orthorhombic BiMg<sub>2</sub>O<sub>6</sub>P in No. 62; r2SCAN; volume per atom: 12.3 Å³/atom; vs observed: volume = 12.25 Å³/atom (diffraction)
orthorhombic ZnPrCsTe<sub>3</sub> in No. 63; r2SCAN+rVV10 shifted to the HSE06 gap; static refractive index n(0): 2.54; ε<sub>∞</sub>: 6.46; index of refraction at 589 nm: 2.89; long-wavelength Δn: 0.175; birefringence at 589 nm: 0.416; photon energy hν at the 1 per micron onset of direct absorption: 2.18 eV